DFT results

With GGA-PBEsol, we obtain for Zr3NbO8 (Amm2) a volumetric mass density of 6.274 g/cm3, an average distance from each atom to its closest neighbor of 2.059 Å, a unit-cell parameter a of 3.574 Å, a b-axis lattice constant of 7.147 Å, a lattice parameter c of 10.25 Å and a mean Nb-site bond distance (CN = 4) of 2.033 Å.
Calculations on WReS3Te (No. 156) with PBE+D3(BJ) yield a volumetric mass density of 8.585 g/cm3, an average distance from each atom to its closest neighbor of 2.454 Å, a unit-cell parameter a of 3.294 Å, a lattice parameter c of 12.23 Å and a mean W-site bond distance (CN = 6) of 2.567 Å.
Calculations on GaAlNP (No. 156) with GGA-PBE yield a volumetric mass density of 3.736 g/cm3, an average distance from each atom to its closest neighbor of 2.070 Å, a unit-cell parameter a of 3.533 Å, a lattice parameter c of 17.48 Å and a mean P-site bond distance (CN = 4) of 2.296 Å.
With GGA-PBEsol, we obtain for Mn2Ni4CdGa (No. 166) a volumetric mass density of 8.837 g/cm3, an average distance from each atom to its closest neighbor of 2.449 Å, a unit-cell parameter a of 4.110 Å, a lattice parameter c of 20.30 Å and a mean Cd-site bond distance (CN = 14) of 2.724 Å.
With GGA-PBEsol, we obtain for SnWO5 (No. 38) a volumetric mass density of 6.462 g/cm3, an average distance from each atom to its closest neighbor of 1.902 Å, a unit-cell parameter a of 3.818 Å, a b-axis lattice constant of 3.806 Å, a lattice parameter c of 13.53 Å and a mean Sn-site bond distance (CN = 6) of 2.108 Å.
Calculations on AgMoO3 (No. 221) with GGA-PBEsol yield a volumetric mass density of 7.198 g/cm3, an average distance from each atom to its closest neighbor of 2.097 Å, a unit-cell parameter a of 3.873 Å and a mean Mo-site bond distance (CN = 6) of 1.936 Å.
With GGA-PBE, we obtain for W2CoNiSi8 (No. 10) a volumetric mass density of 6.778 g/cm3, an average distance from each atom to its closest neighbor of 2.335 Å, a unit-cell parameter a of 6.417 Å, a b-axis lattice constant of 3.701 Å, a lattice parameter c of 7.632 Å and a conventional-cell β of 106.3 deg.
With r²SCAN, we obtain for Zn3Ge2 (P4/mbm) a volumetric mass density of 6.514 g/cm3, an average distance from each atom to its closest neighbor of 2.578 Å, a unit-cell parameter a of 6.677 Å, a lattice parameter c of 3.904 Å and a mean radius of the first coordination shell around the zinc site of 2.749 Å.
Calculations on NaNdO2 (No. 141) with GGA-PBE (remark: not the ground state; doubtful: the run may have ended in a false, metastable or unconverged electronic or spin state) yield a volumetric mass density of 5.333 g/cm3, an average distance from each atom to its closest neighbor of 2.380 Å, a unit-cell parameter a of 4.771 Å, a lattice parameter c of 10.90 Å and a mean Nd-site bond distance (CN = 6) of 2.398 Å. Experimentally, NaNdO2 (I41/amd) has a = 4.741, c = 10.862 Å (tetragonal α-LiFeO2 structure).
With GGA-PBE, we obtain for Mn2Ni (No. 139) (remark: not the ground state) a volumetric mass density of 8.536 g/cm3, an average distance from each atom to its closest neighbor of 2.442 Å, a unit-cell parameter a of 2.442 Å, a lattice parameter c of 10.99 Å and a mean Mn-site bond distance (CN = 12) of 2.494 Å.
Calculations on NbTiSiGe (No. 47) with GGA-PBE yield a volumetric mass density of 6.269 g/cm3, an average distance from each atom to its closest neighbor of 2.632 Å, a unit-cell parameter a of 3.637 Å, a b-axis lattice constant of 3.805 Å, a lattice parameter c of 4.622 Å and a mean Nb-site bond distance (CN = 12) of 2.855 Å.
Calculations on AlTaO4 (No. 60) with GGA-PBE yield a volumetric mass density of 7.313 g/cm3, an average distance from each atom to its closest neighbor of 1.905 Å, a unit-cell parameter a of 4.511 Å, a b-axis lattice constant of 11.39 Å, a lattice parameter c of 4.805 Å and a min. NN distance for Al of 1.894 Å. Experimentally, it has a density of 7.47 g/cm³ (alumotantite) and a = 4.473, b = 11.308, c = 4.775 Å (diffraction, on the paper's own axes).
Calculations on LaSc3N4 (No. 221) (Imma order with 50% unlike pairs) with GGA-PBE yield a volumetric mass density of 5.045 g/cm3, an average distance from each atom to its closest neighbor of 2.385 Å and a unit-cell parameter a of 4.770 Å.
With GGA-PBEsol, we obtain for ordered Mg0.5Zn0.5O (No. 5) a volumetric mass density of 5.290 g/cm3, an average distance from each atom to its closest neighbor of 2.110 Å, a unit-cell parameter a of 10.40 Å, a b-axis lattice constant of 6.002 Å, a lattice parameter c of 5.192 Å and a conventional-cell β of 109.5 deg.
With GGA-PBEsol, we obtain for Pb3C2Ge (No. 8) a volumetric mass density of 8.945 g/cm3, an average distance from each atom to its closest neighbor of 2.373 Å, a unit-cell parameter a of 17.45 Å, a b-axis lattice constant of 3.874 Å, a lattice parameter c of 8.078 Å and a conventional-cell β of 102.4 deg.
With PBE+D3(BJ), we obtain for WReS2Se2 (No. 156) a volumetric mass density of 8.954 g/cm3, an average distance from each atom to its closest neighbor of 2.441 Å, a unit-cell parameter a of 3.184 Å, a lattice parameter c of 12.51 Å and a mean Re-site bond distance (CN = 6) of 2.471 Å.